Calculated properties

Li2TiMoO6 (space group P4/mmm) was studied in revPBE (remark: doubtful: it includes the strain energy of another functional's geometry), where its formation energy equals -2.1 eV per atom. SnSi5C6 (space group C2) (at 5 GPa) was studied in r2SCAN, where its longest distance from Sn to its first shell of neighbours equals 2.114 Å and its change in volume equals -2.261 %. HfZr3S8 (space group P-43m) was studied in MACE-MPA-0 (machine-learned potential), where its lowest optical phonon at the zone centre (negative if imaginary) equals 11.36 cm⁻¹. Within PBE, YSi2TaO8 (space group I-4m2) is found to have an elastic Debye temperature of 610.8 K. wurtzite ZnO (space group P63mc) was studied in PW91, where its elastic constant C33 equals 206.2 GPa and its elastic constant C44 equals 37.42 GPa. Experimentally, it has a C33 of 210.9 GPa (single crystal) and a C44 of 44 GPa (wurtzite, 298 K). CaCrO4 (space group I41/amd) was studied in PBEsol, where its lowest optical phonon at the zone centre (negative if imaginary) equals 63.44 cm⁻¹, its mean electronic relative permittivity equals 3.694, its long-wavelength refractive index (mean over directions) equals 1.922 and its birefringence (extraordinary less ordinary index) equals 0.117. magnesium tin nitride (space group P3m1) (on the lattice of MgGeN2) was studied in r2SCAN, where its calculated smallest direct gap equals 0.714 eV. As measured, unstrained MgSnN2 (alloy, Fm-3m) has a band gap of 2.3 eV. CaFeSi2O6 (space group C2/c) (spins ferromagnetic) was studied in PBE, where its magnetic moment equals 0.4 μB per atom. CoPtPdNi (space group Pm) (-0.5% biaxial strain in the (001) plane) was studied in PBE, where its density of states within about 0.2 eV of the Fermi level equals 1.216 states/eV per atom, its spin polarisation near the Fermi level equals -66.84 % and its largest spin moment on one atom equals 1.904 μB. Within PBEsol, Sn3HfO8 (space group P2) is found to have a static dielectric constant of 15. Within r2SCAN, Zr3Ag (space group Pm-3m) (-1.5% biaxial strain in the (001) plane) is found to have a density of states within about 0.2 eV of the Fermi level of 1.317 states/eV per atom, a mean Fermi velocity of 2.712 10⁵ m/s, an energy relative to the unstrained cell of 3.661 meV/atom and a mean in-plane stress, positive in tension of -1.756 GPa. Within MACE-MPA-0 (machine-learned potential), FeIr6Pt (space group P4/mmm) is found to have a formation energy of 0.0 eV per atom. Within PBEsol, NaLaTi2O6 (space group I-42m) (at 8 GPa) is found to have a change in volume of -3.988 %. β-brass (CuZn) was studied in PBE, where its density of states within about 0.2 eV of the Fermi level equals 0.244 states/eV per atom and its mean Fermi velocity equals 13.52 10⁵ m/s. Within PBEsol, Ag2In (space group P63/mmc) is found to have a density of states within about 0.2 eV of the Fermi level of 0.257 states/eV per atom. Within MACE-MPA-0 (machine-learned potential), ordered Ba0.5Ca0.5O (space group P-6m2) is found to have a shear modulus (Hill average) of 15.94 GPa, a Young's modulus (Hill average) of 44.86 GPa, an elastic constant C11 of 118.2 GPa, an elastic constant C12 of 70.81 GPa, an elastic constant C13 of 34.72 GPa and an elastic constant C33 of 213.4 GPa. Within LAK, ordered Ge1.5Si1.5N4 (space group P-6) is found to have an electron effective mass of 0.36 electron masses. ZrCrMo4N6 (space group P3m1) was studied in PBE, where its density equals 8.312 g/cm³, its mean distance to the nearest neighbour equals 2.156 Å, its lattice constant a equals 2.889 Å, its lattice constant c equals 16.89 Å and its mean distance from the Zr site to its 6 nearest neighbours equals 2.305 Å. Within MACE-MPA-0 (machine-learned potential), Pd2Pt3 (space group R-3m) is found to have a formation energy of 0.0 eV per atom. YZrPt4 (space group F-43m) (on the lattice of ScZrPt4) was studied in PBEsol, where its density of states within about 0.2 eV of the Fermi level equals 0.588 states/eV per atom. Within rev-vdW-DF2, ordered W0.5Mo0.5Se0.5S0.5Te (space group P3m1) (+1.6% uniaxial strain along [11-20], other dimensions held) is found to have a hole mass (harmonic mean over directions) of 1.017 m_e, an energy relative to the unstrained cell of 2.614 meV/atom and a uniaxial stress, positive in tension of 2.466 GPa. ordered Hf0.5Ti0.5O2 (space group P4/nbm) was studied in PBEsol (remark: doubtful), where its electron effective mass equals 3.16 electron masses. CuSbCl4 (space group P2/m) was studied in LDA (remark: doubtful), where its static dielectric constant equals 32. Within MACE-MPA-0 (machine-learned potential), B2 PdCu (space group Pm-3m) is found to have a formation energy of -0.1 eV per atom. When it is measured, the formation enthalpy is -25.3 kJ/mol.